Calculated properties

Calculations on TiTaWPt (F-43m) with PBEsol yield a cell volume per atom of 16 Å^3/atom.

With SOGGA11, we obtain for yttrium scandium aluminum nitride (YSc2Al2N5) (I4/mmm) a cell volume per atom of 11 Å^3/atom.

Calculations on the Pt-Au-In compound Pt2AuIn (P4/mmm) with LDA yield a cell volume per atom of 16 Å^3/atom.

Calculations on sodium lithium beryllium phosphide (NaLiBe2P2) (P-3m1) with LC-ωPBE yield a cell volume per atom of 15 Å^3/atom.

Calculations on Rb2ThPbSeS3 (Pm) with r²SCAN+SOC yield a cell volume per atom of 31 Å^3/atom.

With vdW-DF-cx, we obtain for NbTaAl (Imma) a cell volume per atom of 17 Å^3/atom.

Calculations on WSeS (P-6m2) (2/2 superlattice) with GFN1-xTB (tight binding) (remark: doubtful: it relaxed to a cell whose proportions differ from the given one's by over 8%) yield a cell volume per atom of 18 Å^3/atom.

With HSE06, we obtain for the Nb-V-W compound NbV3W2 (P3m1) a cell volume per atom of 15 Å^3/atom.

With r²SCAN, we obtain for indium tin oxide (InSnO2) (R-3m) a cell volume per atom of 16 Å^3/atom.

With HSE12s, we obtain for RuSe2 (P42/mnm) a cell volume per atom of 20 Å^3/atom. Experiment gives RuSe2 (Pa-3) a volume of 17.41 Å³/atom (diffraction).

With HSE03, we obtain for sodium copper phosphide (NaCu4P3) (R-3m) a cell volume per atom of 16 Å^3/atom.

Calculations on B4PBiSb2 (R3m) with PET-MAD-S 1.6 (machine-learned potential) yield a cell volume per atom of 17 Å^3/atom.

Calculations on Ga5PAsSb3 (Imm2) (at a pressure of 1 GPa) with PET-OMAD-S (machine-learned potential) yield a cell volume per atom of 25 Å^3/atom.

With PBEsol, we obtain for the V-W-Ir-Pt compound VWIrPt (Pmmm) a cell volume per atom of 14 Å^3/atom.

Calculations on In2Ge2ScGaTe6 (C2) with PET-MAD-S 1.6 (machine-learned potential) yield a cell volume per atom of 29 Å^3/atom.

Calculations on Ca6HfO8 (Fm-3m) with HSE06 yield a cell volume per atom of 14 Å^3/atom.